Crystal, Space group, Case, Method, Result, experiment
α-Si3N4, P31c, "+1.6% uniaxial strain along [0001], other dimensions held", DFT (PBE), calculated min. direct gap 4.820 eV, "unstrained Si3N4 (P31c): optical gap = 5.6 eV (powder, diffuse reflectance edge)"
ordered In0.5Al0.5N, "P3m1, trigonal", +0.75% axial strain in the [1-100] direction, DFT (PBEsol), lowest Γ-point phonon frequency excluding acoustic modes (imaginary reported as negative) 142.8 cm-1, -
Al3Co2Ni, "P-3m1, trigonal", -, TPSS, magnetic moment per atom 0.22 μB per atom, -
α-PbO, P4/nmm, -, rVV10, volume 20.6 Å³ per atom, "volume = 19.68 Å³/atom (77 K, diffraction)"
HfS4V, -, "2D sheet, uniaxial strain of +1.6% in the sheet plane, transverse to the shortest primitive vector", DFT (PBE), in-plane lateral strain -0.258 %, -
ordered Hg0.5Mg0.5Se, "R3m, rhombohedral", -, PET-OMat-S (machine-learned potential), volume 28.8 Å³ per atom, -
cuprous chromite, "C2/m, monoclinic", -, HSE06 hybrid DFT, magnetic moment per atom 0.00 μB per atom, -
CoNiPd2, "P4/mmm, tetragonal", +1.5% equibiaxial strain in (110), DFT (PBE), unit-cell edge length a 3.829 Å; c lattice constant 3.690 Å; ρ_calc 10.15 g/cm³; mean distance to the closest neighbouring atom 2.659 Å; distance from cobalt to the closest atom in its first coordination shell 2.659 Å; maximum first-shell bond length around cobalt 2.743 Å, -